NbSiC2 (space group P63mc, hexagonal) / PW91 / density of states within about 0.2 eV of the Fermi level 0.442 states/eV per atom
magnesium cadmium sulfide (MgCdS2) (space group P3m1, trigonal) / PBEsol / lowest optical phonon at the zone centre (negative if imaginary) 28.98 cm⁻¹ / mean electronic relative permittivity 5.048 / long-wavelength refractive index (mean over directions) 2.247
Mn-Bi compound MnBi (space group P63/mmc, hexagonal) / PBEsol / volume 21.8 Å³/atom; vs lab value: volume = 24.50 Å³/atom (diffraction)
2H delafossite CuInO2, uniaxial [0001] strain of +3%, laterally clamped / AM05 (remark: doubtful) / uniaxial stress, positive in tension 9.331 GPa
Cu-Ni-Sn compound Cu2NiSn (space group F-43m, cubic) / r2SCAN / formation energy -0.01 eV/atom; vs lab value: Cu2NiSn (alloy, Fm-3m): formation enthalpy = -56.39 kJ/mol (298 K, tin solution drop calorimetry)
KLaZrTiO6 (space group P2/m, monoclinic), P = 3 GPa / PET-OMat-S (machine-learned potential) / volume 13.0 Å³/atom
indium aluminum antimonide (InAlSb2) (space group P3m1, trigonal), keeping the InGaSb2 lattice / PET-OMat-S (machine-learned potential) / lowest optical phonon at the zone centre (negative if imaginary) 37.03 cm⁻¹
WMo2 (space group P-3m1) / EAM (force field) (remark: without LO-TO splitting) / highest zone-center phonon frequency 254 cm-1
wurtzite GaN (space group P63mc), +1.5% uniaxial strain along [11-20] / vdW-DF-cx / energy relative to the unstrained cell 2.164 meV/atom / uniaxial stress, positive in tension 3.801 GPa
calcite CaCO3 (space group R-3c, rhombohedral), applied [1-100]–[0001] shear of +2.25% / PBEsol (remark: doubtful) / hole mass (harmonic mean over directions) 2.479 m_e
Al2PAs (space group P3m1, trigonal) / r2SCAN / volume 21.7 Å³/atom
rubidium bismuth oxide (RbBiO3) (space group Pm-3m, cubic) / PW91 / volume 16.4 Å³/atom